Q: What does hybrid DFT (HSE06) give for Ge on the vanadium site in triclinic copper(II) orthovanadate (Cu$_{3}$V$_{2}$O$_{8}$) (space group P$\bar{1}$) (1 in every 4 substituted)?
A: The calculated maximum gap around the Fermi energy is 1.893 eV, the calculated E$_{gap}$ (HOMO-LUMO) is 1.893 eV and the maximum site-projected spin moment is 0.769 Bohr magnetons.
As measured, undoped Cu3V2O8 (P-1) has a band gap of 2.18 eV (powder, diffuse reflectance).

Q: What does DFT (LDA) give for Bi substituting for Te (site 1 of 2) in SrCa5Te6 (space group C2/m) (1 in 18)?
A: The calculated maximum gap around the Fermi energy is 1.132 eV and the calculated E$_{gap}$ (HOMO-LUMO) is 0.000 eV.